Calculated properties

Calculations on PdBaO3 (P63cm) with DFT (r2SCAN) yield an effective mass of electrons in the (001) plane of 4.4 m0 and a me*[001] of 1.1 m0.
Calculations on SrBa3Cl8 (I4/mmm) with r²SCAN+rVV10 yield an effective mass of electrons in the (001) plane of 0.81 m0 and a me*[001] of 0.96 m0.
With DFT (r2SCAN), we obtain for Zn2Cd2KAs2P (R-3m) an effective mass of electrons in the (001) plane of 0.075 m0 and a me*[001] of 0.15 m0.
Calculations on Bi2Sr4O (P21/m) with r²SCAN+rVV10 yield a me* at 5° from c of 0.20 m0 and an effective electron mass m*e (⊥ to that direction) of 0.11 m0.
With DFT (r2SCAN), we obtain for In5CuS8 (P-42m) an effective mass of electrons in the (001) plane of 0.20 m0 and a me*[001] of 0.21 m0. When In5CuS8 (alloy, Fd-3m) is measured, the electron mass is 0.2 m_e (fit to temperature-dependent Hall data).
Calculations on perovskite RuPrO3 with DFT (r2SCAN) yield an electron effective mass along a of 2.4 m0, an electron effective mass along b of 2.5 m0 and a me*[001] of 3.3 m0.
With r²SCAN+rVV10, we obtain for CaAtF (P4/nmm) an effective mass of electrons in the (001) plane of 0.24 m0 and a me*[001] of 0.31 m0.
Calculations on CrKS3 (Immm) with r²SCAN+rVV10 yield an electron effective mass along a of 2.7 m0, a me*[001] of 9.1 m0 and an electron effective mass along b of 9.3 m0.
Calculations on Rb2Si3B2O10 (Fdd2) with DFT (r2SCAN) yield a me*[001] of 0.48 m0, an electron effective mass along b of 0.50 m0 and an electron effective mass along a of 0.52 m0.
With DFT (r2SCAN), we obtain for NbGaSr4O8 (P21/c) an electron effective mass along b of 0.60 m0.
With r²SCAN+rVV10, we obtain for MoW3Se2S6 (P3m1) an effective mass of electrons in the (001) plane of 0.45 m0.
Calculations on MoCrO4 (C2/c) with r²SCAN+U yield an electron effective mass me* at 4° to [10−1] of 1.2 m0, an electron effective mass me* at 23° from the (001) normal of 2.4 m0 and an electron effective mass along b of 3.3 m0.